Task: estimate the r2SCAN+U result for NiO [Fm-3m].
Answer: isotropic shear modulus 108 GPa, isotropic Young's modulus 277 GPa, isotropic Poisson's ratio 0.283, elastic constant C11 395 GPa, elastic constant C12 122 GPa and elastic constant C13 122 GPa
In experiments on it, the shear modulus is 84 GPa (298 K, fully dense), the Young's modulus is 220 GPa (298 K, fully dense), the Poisson's ratio is 0.28 (single crystal, 298 K), the C11 is 344.6 GPa (bunsenite, single crystal, 298 K) and the C12 is 125 GPa.

Task: estimate the LAK result for 1T-iron(II) iodide (r2SCAN+U+rVV10 relaxed structure).
Answer: calculated band gap 0.62 eV